Crystal & Space group & System & Method & Remark & Result & measured \\
\hline
HfO$_{6}$TiV & No. 156 & at 10 GPa & hybrid DFT (HSE06) & - & largest spin moment on one atom 1.122 μB & - \\
4H-Ag & P63/mmc & started as P63/mmc & DFT (PBE) & - & volume 17.9 Å³ per atom & volume = 18.04 Å³/atom (diffraction) \\
BaPbZr2O6 & Amm2 & - & DFT (PBEsol) & - & density 7.106 g/cm³; mean distance to the nearest neighbour 2.161 Å; lattice constant a 8.318 Å; lattice constant b 5.881 Å; lattice constant c 5.952 Å; mean distance from the Zr site to its 6 nearest neighbours 2.094 Å & - \\
ordered PbHf$_{0.5}$Zr$_{0.5}$O$_{3}$ & No. 123 & - & DFT (PBE) & - & volume 14.5 Å³ per atom & - \\
MgS & F-43m & +0.75% uniaxial strain along [111] & PBE+D3(BJ) & doubtful: the differences between the cells may be largely numerical noise or rounding & lowest optical phonon at the zone centre (negative if imaginary) 342.2 cm⁻¹ & - \\
ordered CoSi$_{0.25}$Ge$_{0.75}$ & No. 146 & - & PET-OMat-S (machine-learned potential) & - & shear modulus (Hill average) 79.77 GPa; Young's modulus (Hill average) 205.8 GPa; elastic constant C11 277.7 GPa; elastic constant C12 112.8 GPa; elastic constant C13 97.94 GPa; elastic constant C33 294.7 GPa & - \\
Al$_{2}$B$_{3}$N$_{3}$P$_{2}$ & No. 8 & - & DFT (LDA) & - & theoretical band gap 0.75 eV & - \\
Ag$_{5}$NiSn$_{2}$ & No. 25 & - & DFT (LDA) & - & density of states within about 0.2 eV of the Fermi level 0.333 states/eV per atom; shear modulus (Hill average) 33.34 GPa; Young's modulus (Hill average) 91.87 GPa; Poisson's ratio (Hill average) 0.378; longitudinal speed of sound in a polycrystal 4.034 km/s; transverse speed of sound in a polycrystal 1.788 km/s & - \\
Sn4S7Te & R3m & - & DFT (PBEsol) & - & energy of formation -0.37 eV per atom & - \\
MgZn4O5 & R-3m & - & PBE+D3(BJ) & - & mean electron mass 0.20 electron masses & - \\
SrAl2ZrO6 & Imm2 & +1.6% biaxial strain in the (001) plane, other dimensions held & RPBE & - & hole mass (harmonic mean over directions) 1.270 m_e & - \\
pyrite-type ruthenia & - & - & LAK & doubtful: it includes the strain energy of another functional's geometry & energy of formation -1.25 eV per atom & RuO2 (P42/mnm): formation enthalpy = -72.8 kcal/mol (298 K) \\